Calculated properties

ordered Ta$_{0.4}$Nb$_{0.6}$C (P$\bar{6}$m2) by SevenNet-l3i5 (machine-learned potential) -> atomic volume 11.7 Å3/atom
HfMo$_2$N$_3$ (C2/m) by DFT-PBE -> atomic volume 10.7 Å3/atom
calcite-type cadmium carbonate by PBEsol+D3 -> atomic volume 11.2 Å3/atom [expt.: volume = 11.39 Å³/atom (diffraction)]
Cs5Cl3Br2 (Cmmm), +2% uniaxial strain along [010] by MACE-MPA-0 (machine-learned potential) -> atomic volume 39.4 Å3/atom
Ge3Si8C (Cm), -1.5% uniaxial strain along [100] by GFN1-xTB (tight binding) -> atomic volume 21.2 Å3/atom
AuCu2AsSe3S (Cm), -1.5% uniaxial strain along [001] by DFT-PBE -> atomic volume 22.6 Å3/atom
CdZnW2O8 (P2), +0.8% biaxial strain in the (100) plane by DFT-PBEsol -> atomic volume 11.8 Å3/atom
BaMg$_2$Bi$_2$ (P$\bar{3}$m1) by DFT-PBE -> atomic volume 35.0 Å3/atom [expt.: volume = 33.63 Å³/atom (diffraction)]
GeSi$_2$N$_4$ (P2$_1$/m), +0.8% axial strain in the [001] direction by GFN1-xTB (tight binding) -> atomic volume 11.9 Å3/atom
LaTiO3 (P3m1) by DFT-PBEsol -> atomic volume 12.9 Å3/atom [expt.: LaTiO3 (Pm-3m): volume = 12.05 Å³/atom (diffraction)]
MgAl$_2$O$_4$ (magnesium aluminate) (R3m) by DFT-PBEsol -> atomic volume 9.5 Å3/atom [expt.: MgAl2O4 (Fd-3m): volume = 9.45 Å³/atom (diffraction)]
Al$_2$NP (P3m1), (11$\bar{2}$0) biaxial strain, ε = +1% by PET-OMAD-S (machine-learned potential) -> atomic volume 15.1 Å3/atom
Cs$_3$BiSbBr$_9$ (P3m1), -1.2% axial strain in the [1$\bar{1}$00] direction by DFT-PBE -> atomic volume 41.3 Å3/atom
fluorite-type platinum dialuminide (Fm$\bar{3}$m), (001) biaxial strain, ε = -1% by DFT-PBE -> atomic volume 17.4 Å3/atom [expt.: unstrained PtAl2 (Fm-3m): volume = 17.20 Å³/atom (diffraction)]
ordered AgGaSe$_{0.5}$S$_{1.5}$ (P1), P1 site ordering, fraction of unlike pairs = 58% by DFT-PBEsol -> atomic volume 21.7 Å3/atom
Ba2FeMoO6 (P4/mmm), P4/mmm order with 33% unlike pairs by DFT-PBEsol -> atomic volume 13.0 Å3/atom [expt.: Ba2FeMoO6 (Fm-3m): volume = 13.13 Å³/atom (diffraction)]